DFT results

HSE12s+SOC gives NbWAl (Imma) a volume of 16.4 Å³/atom. vdW-DF-cx gives Rb$_2$BiSbO$_4$ (C2) (-3% uniaxial strain along [100]) (remark: doubtful: it relaxed to a cell whose proportions differ from the given one's by over 8%) a volume of 20.0 Å³/atom. r²SCAN+SOC predicts that NbCuNi$_6$ (Cmmm) has a volume of 11.4 Å³/atom. r²SCAN gives SrBi$_2$ZrO$_6$ (R3) (at 4 GPa) a volume of 15.1 Å³/atom. PBEsol gives In$_5$As$_3$S$_2$O (Pmm2) a volume of 27.6 Å³/atom. r²SCAN gives Mg$_2$CoCu$_3$ (R$\bar{3}$m) a volume of 13.6 Å³/atom. HSE06 predicts that CaHOF (R3m) (+0.8% biaxial strain in the (0001) plane) has a volume of 14.0 Å³/atom. r²SCAN gives BeCdSn$_2$P$_4$ (I$\bar{4}$) a volume of 22.5 Å³/atom. PBEsol predicts that NbW2C2N (Amm2) has a volume of 10.4 Å³/atom. SCAN+rVV10 gives YSH (P6$_3$/mmc) (-2% biaxial strain in the (11-20) plane) a volume of 14.6 Å³/atom. MS-PBEl predicts that TiRh$_2$Al$_3$ (P4/mmm) (+0.75% biaxial strain in the (001) plane) has a volume of 14.4 Å³/atom. r²SCAN+D3(BJ) predicts that KNa2LaI6 (R3) (+1.5% biaxial strain in the (0001) plane) has a volume of 42.7 Å³/atom. HISS predicts that Pd$_2$Ga$_3$ (P$\bar{3}$m1) has a volume of 16.1 Å³/atom. r²SCAN predicts that Au$_2$Al (P2$_1$/m) has a volume of 17.3 Å³/atom. PBEsol gives Cs$_2$CaMg$_2$S$_4$ (C2/m) a volume of 27.3 Å³/atom. r²SCAN gives ZrAuIn (F-43m) a volume of 22.6 Å³/atom. PBEsol predicts that Mg$_6$ZnO$_7$ (R$\bar{3}$m) has a volume of 9.4 Å³/atom. PBEsol gives Mg2La3Zn (Cmmm) a volume of 28.1 Å³/atom. r²SCAN+rVV10 predicts that WSn$_3$S$_6$Te$_2$ (P3m1) has a volume of 23.4 Å³/atom. HSE06 gives BiInF$_4$ (C2/c) a volume of 21.4 Å³/atom. r²SCAN+rVV10 predicts that SrHfNiAs$_2$ (I$\bar{4}$m2) has a volume of 21.3 Å³/atom. r²SCAN gives Hf$_8$Rh$_2$AgAu (I4/mmm) (-3% biaxial strain in the (110) plane) a volume of 18.9 Å³/atom. MACE-MPA-0 (machine-learned potential) predicts that BaCrF$_6$ (R$\bar{3}$m) has a volume of 15.2 Å³/atom. In the lab, it shows a volume of 13.83 Å³/atom (diffraction). HISS predicts that K$_2$NaLiCu$_4$Se$_4$ (C2/m) has a volume of 21.3 Å³/atom.